DFT results

We ran r²SCAN on the indium gallium nitride InGaN2 (Cm) and found that its formation energy from the elements is -0.33 eV atom⁻¹.
We ran vdW-DF-C09 on wurtzite BeTe (P63mc) and found that its average volume per atom is 22.4 Å³ per atom.
When Fe (Fm-3m) is calculated with GGA-PBEsol (remark: doubtful), the DOS near E_F (about ±0.2 eV) is 1.632 states/eV per atom, the average v_F is 3.708 10⁵ m/s, the Voigt–Reuss–Hill shear modulus is 193.0 GPa, the polycrystalline Young's modulus (Hill) is 481.7 GPa, the C11 is 471.9 GPa and the C12 is 241.3 GPa. In experiments on Fe (α, Im-3m), the shear modulus is 82 GPa (293 K) and the Young's modulus is 210 GPa (293 K).
We ran GGA-PBEsol on zinc-blende GaN (F-43m) and found that its calculated density is 6.117 g/cm³, its nearest-neighbor distance averaged over all atoms is 1.947 angstrom, its cell parameter a is 4.497 angstrom and its mean bond length between the N site and its 4 nearest neighbours is 1.947 angstrom. As measured, it has a density of 6.095 g/cm³ (zincblende) and a = 4.52 Å (cubic, 300 K).
When WSTe (R3m) is calculated with vdW-DF-cx, the calculated band gap is 0.49 eV.
We ran GFN1-xTB (tight binding) on ZrGeSi4N8 (Pm) and found that its average volume per atom is 12.0 Å³ per atom.
We ran DFT-LDA on the indium gallium aluminum nitride In2GaAlN4 (P3m1) (P3m1 configuration, 20% heteroatomic pairs) and found that its calculated band gap is 0.30 eV.
We ran PET-OMAD-S (machine-learned potential) on In6N5P (P3m1) and found that its Voigt–Reuss–Hill shear modulus is 40.72 GPa, its polycrystalline Young's modulus (Hill) is 109.0 GPa, its C11 is 166.9 GPa, its C12 is 91.44 GPa, its C13 is 75.49 GPa and its C33 is 196.6 GPa.
When BaCdAs2O7 (P-1) ((001)-plane biaxial strain: +3%) is calculated with CHGNet 0.3.0 (machine-learned potential), the strain-induced change in total energy is 5.826 meV atom⁻¹ and the mean in-plane stress σ_∥ (positive = tensile) is 1.737 GPa.
When the hafnium zirconium nitride HfZr3N4 (P-6m2) is calculated with WC (remark: doubtful: the k-mesh, or the interpolation on it, may be too coarse), the DOS near E_F (about ±0.2 eV) is 0.282 states/eV per atom.
We ran GGA-PBE on La3Ag (P63/mmc) and found that its DOS near E_F (about ±0.2 eV) is 1.266 states/eV per atom.
We ran PET-OMat-S (machine-learned potential) on intermetallic CoAl3 (P4/mmm) (uniaxial [100] strain of +2.4%) and found that its strain-induced change in total energy is 4.316 meV atom⁻¹ and its axial stress under uniaxial loading (tensile positive) is 3.878 GPa.
When the indium telluride InTe (C2/m) ((001)-plane biaxial strain: +0.75%) is calculated with HSE06@PBE (remark: doubtful: the step to a band edge, which was taken from another method's bands, may not hold here), the calculated minimum direct band gap is 0.600 eV. Experiment gives unstrained InTe (I4/mcm) a band gap of 0.22 eV (polycrystal, optical absorption).
When chalcopyrite AgGaSe2 (I-42d) is calculated with r²SCAN, the calculated minimum direct band gap is 0.807 eV. When AgGaSe2 (I-42d) is measured, the band gap is 1.8 eV (chalcopyrite, 298 K, direct).
When NiAs2 (C2/c) (+2% uniaxial strain along [001]) is calculated with PET-OMAD-S (machine-learned potential), the average volume per atom is 17.2 Å³ per atom. In the lab, unstrained NiAs2 (Pnnm) shows a volume of 16.29 Å³/atom (diffraction).
When intermetallic MnFePtNi9 (P4mm) ((110)-plane biaxial strain: -1%) is calculated with GGA-PBE, the calculated band gap is 0.00 eV.
We ran SevenNet-0 (machine-learned potential) on GeSi3O8 (P-4m2) and found that its average volume per atom is 18.2 Å³ per atom.
We ran PBE+SOC on the cesium indium yttrium bromide Cs2InYBr6 (Fm-3m) (same cell size and shape as Cs2NaYBr6) and found that its wavenumber of the lowest-lying optical phonon at the Brillouin zone centre (negative if imaginary) is -37.42 cm^-1.
We ran AM05 on the magnesium zinc oxide MgZn2O3 (C2221) and found that its formation energy from the elements is -1.83 eV atom⁻¹.
When α-NaS (P-62m) ((0001)-plane biaxial strain: -2%) is calculated with HSE06@PBE, the calculated band gap is 1.83 eV.
When Mn4SeTe3 (Pmm2) (+1.8% shear deformation between [100] and [001]) is calculated with vdW-DF-cx, the calculated band gap is 0.41 eV.
We ran WC on intermetallic CoAu2Cu (C2/m) and found that its magnetic moment is 0.43 μB/atom.
When Se2S (C2) is calculated with DFT-LDA, the average volume per atom is 21.9 Å³ per atom.
We ran GGA-PBE on a sheet of Hg6Si2O7 (+2.4% uniaxial strain along a shortest lattice vector, other dimensions held) and found that its electron affinity (EA) is 3.71 eV.
When HgZn4Se4Te (Imm2) ((001)-plane biaxial strain: -1.2%) is calculated with PET-OMAD-S (machine-learned potential), the average volume per atom is 24.4 Å³ per atom.
When tetragonal CaTiO3 (I4/mcm) is calculated with DFT-LDA, the total (electronic + ionic) dielectric constant is 195.9. When CaTiO3 (Pnma) is measured, the static permittivity is 165 (293 K, approximate value).
When the indium niobium oxide InNbO4 (P-4m2) (at a pressure of 2 GPa) is calculated with MACE-MPA-0 (machine-learned potential), the average volume per atom is 11.5 Å³ per atom. Experimentally, InNbO4 (P2/c) at ambient pressure has a volume of 11.96 Å³/atom (diffraction).
We ran GGA-PBEsol on intermetallic AgNi2Al3 (P2/m) and found that its formation energy from the elements is -0.38 eV atom⁻¹.
When Ga3PAsSb (Imm2) is calculated with HSE03, the calculated minimum direct band gap is 0.729 eV.
We ran MACE-MPA-0 (machine-learned potential) on intermetallic RuIn3 (P42/mnm) ((001)-plane biaxial strain: +2.4%) and found that its strain-induced change in total energy is 10.99 meV atom⁻¹ and its mean in-plane stress σ_∥ (positive = tensile) is 3.191 GPa.
We ran GGA-PBEsol on the magnesium silver chloride MgAg6Cl8 (Fm-3m) ((110)-plane biaxial strain: -1.6%) and found that its strain-induced change in total energy is 1.400 meV atom⁻¹ and its mean in-plane stress σ_∥ (positive = tensile) is -0.646 GPa.
When Cd8S3Te5 (P3m1) (uniaxial [0001] strain of +1%) is calculated with PET-OMat-S (machine-learned potential), the average volume per atom is 32.5 Å³ per atom.